Computed values

Compound, Space group, System, Theory, Result, experiment
calcium tin telluride (CaSnTe2), P4/mmm, -, HSE06 hybrid DFT, theoretical minimum direct band gap 0.50 eV, -
Sn3(PO4)F3, R3, -, HSE06 hybrid DFT, theoretical minimum direct band gap 4.77 eV, "optical gap 4.31 eV (at room temperature, by diffuse reflectance, on a powder)"
RbTlI3Br, I4mm, -, HSE06 hybrid DFT, theoretical minimum direct band gap 2.73 eV, -
Tl3(TeO3)F, R3m, -, HSE06 hybrid DFT, theoretical minimum direct band gap 2.52 eV, -
rubidium tin oxide (Rb2SnO2), P2_12_12_1, -, HSE06 hybrid DFT, theoretical minimum direct band gap 3.08 eV, -
CaZn2P2, P-3m1, -, HSE06+D3, theoretical minimum direct band gap 2.00 eV; density ρ 4.23 g/cm^3; formation energy ΔEcp relative to the most competing phases -111 meV per atom, -
cesium niobium technetium oxide (Cs2Nb3TcO12), R3m, nonmagnetic calculation, r2SCAN meta-GGA, theoretical minimum direct band gap 1.70 eV, -
CsK2As7P4, P2_1/c, -, HSE06 hybrid DFT, theoretical minimum direct band gap 2.08 eV, -
B2S3 (boron trisulfide), P1, -, HSE06 hybrid DFT, theoretical minimum direct band gap 3.35 eV, -
Cs3NaTiO4, Pnma, -, HSE06 hybrid DFT, theoretical minimum direct band gap 4.51 eV, -
cesium potassium hafnium chloride (CsKHfCl6), F-43m, -, HSE06 hybrid DFT, theoretical minimum direct band gap 5.52 eV, -
CAs2O5, P2_13, -, HSE06 hybrid DFT, theoretical minimum direct band gap 5.65 eV, -
gallium sulfide (Ga6S7), P3m1, -, r2SCAN meta-GGA, theoretical minimum direct band gap 1.46 eV, -
KAlAsH, P3m1, -, HSE06 hybrid DFT, theoretical minimum direct band gap 3.06 eV, -
Ga(NH3)F3, Aem2, -, HSE06+D3, theoretical minimum direct band gap 7.75 eV; density ρ 3.32 g/cm^3; formation energy ΔEcp relative to the most competing phases -16 meV per atom, -
ordered ZnTe0.5S0.5, I-42d, -, HSE06 hybrid DFT, theoretical minimum direct band gap 2.51 eV; theoretical energy gap including spin-orbit interaction 2.37 eV, ZnTe0.5S0.5 (alloy): band gap 2.36 eV
BePdS2, P42/mmc, -, HSE06 hybrid DFT, theoretical minimum direct band gap 2.21 eV, -
LiMoO3F, C2/m, -, HSE06 hybrid DFT, theoretical minimum direct band gap 4.94 eV; density ρ 3.67 g/cm^3; formation energy ΔEcp relative to the most competing phases 7 meV per atom, -
aluminum tin oxide (Al2SnO4), Ama2, -, HSE06 hybrid DFT, theoretical minimum direct band gap 4.68 eV, -
BiHgO2Br, P2_1/m, -, HSE06 hybrid DFT, theoretical minimum direct band gap 3.15 eV, -
K2RuONI5, Pnma, -, HSE06 hybrid DFT, theoretical minimum direct band gap 2.23 eV, -
Bi2Hg3Se2Cl8, C2/m, -, HSE06 hybrid DFT, theoretical minimum direct band gap 4.15 eV, -
BeBrCl, C2/m, -, PBE+D3, theoretical minimum direct band gap 6.03 eV, -
lithium aluminum rhenium oxide (Li2AlReO6), R3, -, HSE06 hybrid DFT, theoretical minimum direct band gap 3.52 eV; theoretical energy gap including spin-orbit interaction 3.31 eV, -